DFT results

| compound | symmetry | system | functional | remark | result | experimental value |
|---|---|---|---|---|---|---|
| Mn2Co2Zn | R-3m | - | r2SCAN | - | atomic volume 13 A^3/atom | - |
| tetragonal RbAgS | No. 129 | - | r2SCAN | - | net magnetization 0.0 μB/atom | - |
| orthorhombic Sc2NiSi2 | No. 71 | - | r2SCAN | - | crystal density 4.22 g/cm³; signed distance to the hull of all other phases (positive above) 75 meV atom⁻¹; cohesive energy per atom 5.23 eV/atom; density of states at the Fermi energy 0.61 per eV per atom | - |
| tetragonal AcOBr | No. 129 | - | r2SCAN+rVV10 | - | shear modulus G 34 GPa; Young's modulus (Y) 88 GPa | - |
| CoIn2 | Fddd | no spin | PBE | - | B0 88 GPa | - |
| Gd2MgMnO6 | R-3 | - | r2SCAN+U+rVV10 | - | calculated Eg 3.2 eV | - |
| trigonal Pb3Mn5V2O16 | No. 164 | - | r2SCAN+U | - | enthalpy of formation -2.0 eV/atom | - |
| monoclinic Na2CoGeO4 | No. 7 | - | r2SCAN+U | the magnetic order is undecided | net magnetization 0.4 μB/atom | - |
| ZnTaWO6 | Cmmm | - | r2SCAN | - | crystal density 8.70 g/cm³; signed distance to the hull of all other phases (positive above) 43 meV atom⁻¹; cohesive energy per atom 6.24 eV/atom | - |
| quartz-type BPO4 | P3121 | - | DD-r2SCANH | - | calculated Eg 11.8 eV | - |
| orthorhombic LiScGe2O6 | No. 26 | - | r2SCAN | - | B0 199 GPa | LiScGe2O6 (P21/c): bulk modulus = 85.6 GPa (single crystal, single-crystal X-ray diffraction in a diamond-anvil cell) |
| orthorhombic AgF2 | No. 33 | - | r2SCAN | - | crystal density 5.72 g/cm³; signed distance to the hull of all other phases (positive above) 9 meV atom⁻¹; cohesive energy per atom 2.86 eV/atom | AgF2 (Pbca): density = 5.942 g/cm³ (293 K) |
| orthorhombic Li2Cu | No. 72 | - | r2SCAN+rVV10 | - | net magnetization 0.0 μB/atom | - |
| Sr3Cr3N8 | P-3m1 | - | r2SCAN | - | cohesive energy per atom 4.53 eV/atom | - |
| trigonal Sr6Au2N3Cl | No. 164 | - | HSE06 | - | calculated Eg 1.3 eV | - |
| orthorhombic KTeF7 | No. 63 | - | HSE06 | - | calculated smallest direct gap 5.52 eV | - |